When NiCu₂ (space group P-3m1) is calculated with GGA-PBEsol, the magnetic moment per atom is 0.00 μB per atom.
We ran G0W0 with the Wannier-Mott model (from r2SCAN) on GeAsSe (space group Pnna) (remark: estimated for the indirect exciton, with the direct one at 2.59 eV, and with the binding by the Wannier-Mott model) and found that its calculated optical band gap (G0W0-BSE) is 2.49 eV.
We ran HSE06 on Cu₂ZnSiSe₃S (space group Cm) and found that its calculated direct band gap is 1.78 eV, its calculated energy gap including spin-orbit interaction is 1.75 eV, its density is 4.92 g cm⁻³ and its formation energy ΔEcp relative to the most competing phases is 10 meV per atom.
When BaLu₂Te₄ (space group Pnma) is calculated with G₀W₀@r2SCAN, the calculated Eg (G0W0) is 1.80 eV.
We ran r2SCANh on orthorhombic Sr₂Ge (space group Pnma) and found that its volume per atom is 33.7 A^3/atom. When it is measured, the volume is 33.67 Å³/atom (diffraction).
We ran r2SCAN+U on YCo8O4(PO4)3F4 (space group P1) and found that its E_f is -2.05 eV atom⁻¹.
We ran r2SCAN+D4 on ZnC4N2H14Cl4 (space group P21/c) and found that its density is 1.97 g cm⁻³ and its formation energy ΔEcp relative to the most competing phases is 59 meV per atom.
We ran evGW0 on Mg2GeS4 (space group Pnma) and found that its calculated band-gap energy is 4.43 eV.
We ran r²SCAN on BaSn(AsO₄)₂ (space group C2/m) and found that its hole polaron level above the VBM is 2.34 eV and its self-trapping energy of the hole polaron is 0.921 eV.
When Li₇Ba₂ (space group C2/m) (spin polarisation off) is calculated with r2SCAN+rVV10, the density is 1.91 g cm⁻³, the atomisation energy per atom is 1.73 eV atom⁻¹ and the DOS(EF) is 0.659 per eV per atom.
When CuMn₂O₅(3 1 0) surface (space group C2/c) is calculated with r2SCAN+U+rVV10, the specific surface energy is 1.47 J m-2.
When Co₆Si₂B(11-21) surface (space group P-62m) is calculated with r²SCAN, the r2SCAN E_ads(H₂O, molecular) is -0.60 eV.